First-principles data

Ti6ZnAs2 (space group P-62m) | AM05 | volume: 16 Å3/atom
HgPb2I4 (space group C2/m) | PET-OMAD-S (machine-learned potential) | volume: 47 Å3/atom
Cu2Au2Ag (space group C2/c) | DFT (r2SCAN) | volume: 15 Å3/atom
BaAg2SiSe4 (space group I-42m) | DFT (PBEsol) | volume: 25 Å3/atom
Ga2S2Se (space group Cc), -1% isotropic strain within the (001) plane | DFT (LDA) | volume: 21 Å3/atom
LaNi2PC (space group Cmcm) | vdW-DF2 | volume: 16 Å3/atom
WSTe (space group R3m), +2% isotropic strain within the (0001) plane | rev-vdW-DF2 | volume: 23 Å3/atom
Lu2MnNi3Ge4 (space group C222) | DFT (PBEsol) | volume: 15 Å3/atom
CoNi2 (space group I4/mmm), +1% isotropic strain within the (001) plane | DFT (r2SCAN) | volume: 11 Å3/atom
In5Ga2Sb3As4 (space group R3m) | DFT (PBEsol) | volume: 29 Å3/atom
Li2AuI (space group Fm-3m) | hybrid DFT (HSE06) | volume: 22 Å3/atom
InGa3P4 (space group R3m) | PET-OMat-S (machine-learned potential) | volume: 22 Å3/atom
Ir2TiGa (space group Fm-3m) | HSEsol | volume: 14 Å3/atom
zinc-blende magnesium telluride, +1.6% isotropic strain within the (001) plane | DFT (LDA) | volume: 33 Å3/atom; vs measured: unstrained MgTe (P63mc): volume = 32.42 Å³/atom (diffraction)
distrontium copper trioxide (space group Immm), -1% uniaxial deformation along [001] | r2SCAN+rVV10 | volume: 14 Å3/atom; vs measured: unstrained Sr2CuO3 (Immm): volume = 14.54 Å³/atom (diffraction)
ZnC4H4Se3S (space group P1) | DFT (PBEsol) | volume: 18 Å3/atom
Sc2GaAlN4 (space group P4/mmm), -1.2% isotropic strain within the (001) plane | DFT (PBEsol) | volume: 10 Å3/atom
CsCl-type rhodium aluminide | OFR2 | volume: 13 Å3/atom
HgRh2O4 (space group Fd-3m) | DFT (PBEsol) | volume: 12 Å3/atom
V2AuCu (space group P4mm) | rev-vdW-DF2 | volume: 14 Å3/atom
PbSiO4 (space group C222_1) | DFT (PBEsol) | volume: 15 Å3/atom
ZrTeS4 (space group P2/m) | PET-OMat-S+D3(BJ) (machine-learned potential) | volume: 23 Å3/atom
W4MoAl (space group P4/mmm) | hybrid DFT (HSE06) | volume: 16 Å3/atom
Mg5CdTeS2Se3 (space group Pmm2) | DFT (LDA) | volume: 21 Å3/atom